Calculated properties

cubic HfTaF6 in Fm-3m
functional: LDA
remark: doubtful: a missing or small moment may come from starting with too little spin, or none; without LO-TO splitting
maximum zone-center phonon frequency (no LO-TO splitting): 595 cm^-1

tetragonal In3GaAs4 in P-4m2, biaxial ε∥ = +1.5%, (110) plane
functional: HSE06
computed band gap: 0.36 eV
experiment: unstrained In0.75Ga0.25As (alloy, F-43m): band gap = 0.57 eV (12 K, band-to-band photoluminescence peak)

monoclinic In2Al3As4Sb in Cm, using the In2Al3P4Sb cell parameters
functional: r2SCAN
average nearest-neighbor distance ⟨dNN⟩: 2.446 Å
mean As-site bond distance (CN = 4): 2.469 Å

orthorhombic CsBi2F7 in Cmmm, uniaxial strain ε = +1.5% along [001]
functional: HSE06
volume: 20.1 Å³ per atom